| Formula | Symmetry | Case | Method | Remark | Result | observed |
|---|---|---|---|---|---|---|
| W2SSe3 | P-6m2 | P-6m2 order with 20% unlike pairs | vdW-DF-C09 | doubtful: it includes the strain energy of another functional's geometry | formation energy -0.7 eV/atom | - |
| RuPd$_2$NiGe$_2$ | P$\bar{4}$m2 | - | LAK | - | volume 15 Å³/atom | - |
| ScNbS$_4$ | P2/m | under biaxial strain of +0.75% in the (100) plane | PBEsol | - | density of states within about 0.2 eV of the Fermi level 0.134 states/eV per atom | - |
| HfSi4C5 | Cm | - | GLLB-SC | - | calculated smallest direct gap 2.569 eV | - |
| In$_3$P$_2$As | P3m1 | - | PBE | doubtful | elastic constant C44 24.54 GPa; Poisson's ratio (Hill average) 0.282; Vickers hardness (empirical estimate) 4.026 GPa; longitudinal speed of sound in a polycrystal 4.256 km/s; transverse speed of sound in a polycrystal 2.346 km/s; elastic Debye temperature 257.9 K | - |
| rock-salt InTe | - | pressure: 2 GPa | PET-OMat-S (machine-learned potential) | without LO-TO splitting | highest zone-center phonon 82 cm-1 | - |
| MgZn$_2$O$_3$ | Cmc2$_1$ | biaxially strained by +2% in the (010) plane, cell otherwise fixed | PBE | - | energy relative to the unstrained cell 7.829 meV/atom; mean in-plane stress, positive in tension 5.139 GPa | - |
| alpha-MnS | - | at the lattice parameters of MgS | PBEsol | - | magnetic moment 2.3 μB/atom | - |
| Zn5S4Se | I-4m2 | - | LAK | doubtful: the cell isn't fully relaxed | hole mass (harmonic mean over directions) 0.475 m_e | - |
| 1T-SnS$_2$ | - | - | r²SCAN+rVV10 | - | calculated smallest direct gap 2.222 eV | smallest direct gap 2.88 eV (optical measurement) |
| Hg$_2$SSe | P3m1 | under biaxial strain of -2.25% in the (0001) plane | PBE | - | lowest optical phonon at the zone centre (negative if imaginary) 21.14 cm⁻¹ | - |
| Nb$_3$W$_3$Co$_6$Ag | Cm | - | PET-OMat-S (machine-learned potential) | - | formation energy 0.0 eV/atom | - |
| ScGe$_2$SbSe$_5$ | P3m1 | - | LDA | - | electron effective mass 0.60 m_e | - |
| ScIn$_2$B$_3$N$_6$ | P31m | - | PBEsol | - | volume 10 Å³/atom | - |
| TaTiO$_4$ | Cmmm | under biaxial strain of +0.75% in the (100) plane | MACE-MPA-0 (machine-learned potential) | - | energy relative to the unstrained cell 1.516 meV/atom; mean in-plane stress, positive in tension 2.756 GPa | - |
| TaMoC2 | P4/mmm | +2% uniaxial strain along [110] | PBE | - | density of states within about 0.2 eV of the Fermi level 0.478 states/eV per atom; energy relative to the unstrained cell 7.937 meV/atom; uniaxial stress, positive in tension 11.54 GPa | - |
| Zn$_2$SSe | P3m1 | biaxially strained by +3% in the (0001) plane, cell otherwise fixed | LDA | - | calculated band gap 1.2 eV | - |
| α-quartz GeO$_2$ | P3$_2$21 | - | PBE | - | volume 14 Å³/atom | volume 13.54 Å³/atom (298 K, diffraction) |
| SnSi$_2$C$_3$ | I$\bar{4}$m2 | biaxially strained by +2.4% in the (001) plane, cell otherwise fixed | HSE06@PBE | - | calculated band gap 2.1 eV | - |
| InGa3Al2N6 | P3m1 | - | SevenNet-0 (machine-learned potential) | - | formation energy -0.7 eV/atom | - |
| Ga4TeSe3 | P3m1 | +2.4% uniaxial strain along [11-20] | SevenNet-l3i5+D3(BJ) (machine-learned potential) | - | volume 26 Å³/atom | - |
| TaPtS$_4$ | P2/m | pressure: 1 GPa | r²SCAN+D3(BJ) | - | volume 19 Å³/atom | - |
| 2H-VTe$_2$ | - | - | PBE | - | calculated band gap 0.0 eV | - |
| Ta$_2$O$_5$ | Cmmm | under biaxial strain of -1.5% in the (010) plane | PBE | - | hole mass (harmonic mean over directions) 2.018 m_e | - |